Task: estimate the r²SCAN result for Ba₂FeH₆ (Fm3̄m).
Answer: calculated bandgap 1.57 eV

Q: What does HSE give for Ag₂PdBr₂Cl₄ (Pnnm)?
A: The calculated bandgap is 0.48 eV.

Q: What does HSE give for Fr₂NaLuCl₆ (Fm3̄m)?
A: The calculated bandgap is 6.73 eV.

Task: estimate the HSE result for K₂Be₅H₁₂ (P1).
Answer: calculated bandgap 4.72 eV

In the lab, UO3 (Pm-3m) shows a band gap of 2.17 eV (experimental value quoted from Idriss).
Q: What does HSE give for UO₃ (uranyl oxide) (Cmmm)?
A: The calculated bandgap is 3.32 eV.

Task: estimate the r2SCAN+rVV10 result for GeC₃F (P3̄m1).
Answer: calculated bandgap 0.00 eV

Task: estimate the r²SCAN result for SrZr₂SnS₆ (P2₁/m).
Answer: calculated bandgap 1.14 eV

Task: estimate the HSE result for Th(SO₄)₂ (I4̄m2).
Answer: calculated bandgap 7.07 eV

Q: What does HSE give for Cs₂InGaCl₆ (Fm3̄m)?
A: The calculated bandgap is 2.29 eV.

Task: estimate the HSEsol result for CaMg₇Te₁₆O₄₀ (P222).
Answer: calculated bandgap 4.61 eV

Q: What does r²SCAN give for KNaLi₂O₂ (P4/nmm)?
A: The calculated bandgap is 3.04 eV.

When YCuTe2 (low-temperature trigonal, P-3m1) is measured, the band gap is 0.6 eV (ceramic).
Task: estimate the r²SCAN result for YCuTe2 (P63mc).
Answer: calculated bandgap 0.81 eV